Ruddlesden-Popper SnBa2O4 [I4/mmm], -0.8% uniaxial strain along [001] by HSE06@PBE -> calculated band-gap energy 4.43 eV
hcp Mg [P63/mmc] by PET-OMat-S (machine-learned potential) -> GH 19.68 GPa, Young's modulus E in the Hill approximation 48.84 GPa, elastic constant C11 59.50 GPa, elastic constant C12 19.12 GPa, elastic constant C13 17.31 GPa, elastic constant C33 56.56 GPa [experiment: shear modulus 17.3 GPa (single crystal, Hill average of measured single-crystal constants), Young's modulus 44.7 GPa (hexagonal, 298 K), C11 59.7 GPa (experimental value quoted from the AIP Handbook), C12 26.1 GPa (hcp), C13 21.8 GPa (hcp), C33 61.5 GPa (hexagonal, single crystal, 298 K, adiabatic)]
TiNaS2 [R-3m] by revTPSS -> average volume per atom 17.9 Å³ per atom [experiment: volume 17.87 Å³/atom (diffraction)]
BaZn [Pm-3m] by r²SCAN -> a-axis lattice constant 4.080 angstrom, calculated density 4.955 g/cm^3, average nearest-neighbor distance 3.534 angstrom [experiment: a = 4.09 Å (CsCl type)]
Ca2N [R-3m], +1.5% biaxial strain in the (0001) plane, other dimensions held by revPBE -> basal-plane ρλ 22.69 10⁻¹⁶ Ω m², ρλ figure of merit for c-axis transport 319.9 10⁻¹⁶ Ω m², energy relative to the unstrained structure 4.540 meV atom⁻¹, mean in-plane stress (negative in compression) 1.922 GPa
RhLiO2 [R-3m], on the lattice of LiCoO2 by GGA-PBEsol (remark: without LO-TO splitting) -> highest-frequency Γ mode without LO–TO splitting 616 cm-1
InAl2N3 [I-4m2] by PET-OMAD-S (machine-learned potential) -> elastic constant C44 113.6 GPa, Poisson's ratio (Voigt–Reuss–Hill average) 0.292, hardness (Vickers, empirical estimate) 12.56 GPa, vL (polycrystal) 7.634 km s⁻¹, polycrystalline transverse sound velocity 4.136 km s⁻¹, Debye characteristic temperature from elastic data 600.2 K
SnGe [F-43m], +1.6% biaxial strain in the (001) plane by r²SCAN -> calculated density 5.427 g/cm^3, average nearest-neighbor distance 2.670 angstrom, minimum first-shell distance around Sn 2.670 angstrom, distance from tin to the furthest atom in its first coordination sphere 2.670 angstrom, perpendicular strain ε⊥ along the (001) normal -1.386 %
NiRuAl2 [Fm-3m] by PET-OMAD-S (machine-learned potential) -> polycrystalline transverse sound velocity 3.551 km s⁻¹, Debye characteristic temperature from elastic data 509.4 K
Pt2Si [I4/mmm] by GGA-PBE -> basal-plane ρλ 17.65 10⁻¹⁶ Ω m², ρλ figure of merit for c-axis transport 6.553 10⁻¹⁶ Ω m²
BaCu2Se2 [I4/mmm], -1% biaxial strain in the (001) plane by GGA-PBE -> average volume per atom 21.8 Å³ per atom [experiment: unstrained BaCu2Se2 (I4/mmm): volume 21.52 Å³/atom (diffraction)]
wurtzite SiGe [P63mc], -2.4% biaxial strain in the (0001) plane, other dimensions held by Tersoff (force field) -> energy relative to the unstrained structure 17.67 meV atom⁻¹, mean in-plane stress (negative in compression) -5.832 GPa